Calculated properties

Calculations on MnP-type NiSi [Pnma, orthorhombic] (ε_biax = -1% in the (100) plane) with MS-PBEl yield a DOS near EF (about ±0.2 eV) of 0.228 states/eV per atom, an energy difference ΔE with respect to the unstrained lattice of 2.342 meV atom⁻¹ and a ⟨σ∥⟩ (tension positive) of -3.264 GPa.

Calculations on Ba5Sb2OS [P4/mmm, tetragonal] with DFT-PBEsol yield an average volume per atom of 35.2 Å³/atom.

Calculations on Pt6AgSb [Fm-3m, cubic] with DFT-PBEsol (remark: without LO-TO splitting) yield a maximum zone-center phonon frequency (no LO-TO splitting) of 199 cm⁻¹.

With TM, we obtain for HfTe [P-6m2, hexagonal] (under an applied pressure of 2 GPa) an average volume per atom of 22.2 Å³/atom.

With EAM (force field), we obtain for α-Co [P63/mmc, hexagonal] (+1.5% [1-100]/[0001] shear strain) a lowest Γ-point phonon frequency excluding acoustic modes (imaginary reported as negative) of 131.1 cm⁻¹.

Calculations on La2IrAg [R3m, rhombohedral] with PET-OMat-S (machine-learned potential) yield a formation enthalpy of -0.53 eV atom⁻¹.

With DFT (r2SCAN), we obtain for ordered BeSe0.5Te0.5 [I-42d, tetragonal] a formation enthalpy of -0.68 eV atom⁻¹.

With TM, we obtain for Zr2N [P-3m1, trigonal] a formation enthalpy of -1.30 eV atom⁻¹.

Calculations on scheelite-type YVO4 with DFT-PBEsol yield a bulk modulus B of 154 GPa. Experimentally, it has a bulk modulus of 138 GPa (powder, high-pressure XRD).

With TM, we obtain for Ti2NbAu [P4/mmm, tetragonal] an average volume per atom of 16.8 Å³/atom.

Calculations on Al3Zr [P4/mmm, tetragonal] with DFT (LDA) yield an average volume per atom of 17.2 Å³/atom. In experiments on Al3Zr (I4/mmm), the volume is 17.34 Å³/atom (diffraction).

With HSE03+SOC, we obtain for ordered Rb2S0.5Se0.5 [P4/mmm, tetragonal] (ε_biax = -0.5% in the (001) plane) a lowest Γ-point phonon frequency excluding acoustic modes (imaginary reported as negative) of 46.22 cm⁻¹.

With RPA@PBEsol, we obtain for TiSTe [P-6m2, hexagonal] (remark: doubtful: it includes the strain energy of another functional's geometry) a formation enthalpy of -0.93 eV atom⁻¹.

Calculations on ordered Ga0.5Al0.5Sb [R3m, rhombohedral] (ε_biax = -1.2% in the (0001) plane) with WC yield an energy difference ΔE with respect to the unstrained lattice of 3.426 meV atom⁻¹ and a ⟨σ∥⟩ (tension positive) of -1.478 GPa.

Calculations on In2SnSe5 [P1, triclinic] with DFT (r2SCAN) (remark: without LO-TO splitting) yield a maximum zone-center phonon frequency (no LO-TO splitting) of 256 cm⁻¹.

Calculations on Hf2Al [P63/mmc, hexagonal] with SCAN+rVV10 yield a calculated electronic band gap of 0.00 eV.

With DFT (r2SCAN), we obtain for ordered Ga0.25Al0.75As0.5P0.25Sb0.25 [Pm, monoclinic] (ε_biax = -1% in the (001) plane) a lowest Γ-point phonon frequency excluding acoustic modes (imaginary reported as negative) of 57.72 cm⁻¹.

With DFT-PBEsol, we obtain for IrCu3Al2 [Cmmm, orthorhombic] an average volume per atom of 12.8 Å³/atom.

Calculations on Rb6Au4BrCl [I4/mmm] with BEEF-vdW (remark: doubtful) yield an electron effective mass m* of 0.39 m0.

Calculations on CaAgLaGa [F-43m] with PET-OMat-S (machine-learned potential) yield a formation enthalpy of -0.44 eV atom⁻¹.

Calculations on LaClBrI [R3m, rhombohedral] with DFT (LDA) (remark: doubtful) yield an electron effective mass m* of 8.39 m0.

Calculations on Pt3RhCu2Al6 [I4mm] (+1% biaxial strain in the (001) plane) with DFT (r2SCAN) yield a lattice parameter along the a axis of 4.378 Å, a unit-cell parameter c of 17.38 Å, a crystallographic density Dx of 9.744 g/cm³, a ⟨dNN⟩ of 2.602 Å, a shortest bond length from Rh to its first coordination sphere of 2.609 Å and a maximum first-shell bond length around rhodium of 3.096 Å.

With DFT (LDA), we obtain for ordered GaAlTe0.5Se2.5 [Cm, monoclinic] an electron effective mass m* of 0.36 m0.

With GFN1-xTB (tight binding), we obtain for GeSi6C [P3m1, trigonal] (ε_biax = +1% in the (0001) plane) (remark: without LO-TO splitting) a maximum zone-center phonon frequency (no LO-TO splitting) of 508 cm⁻¹.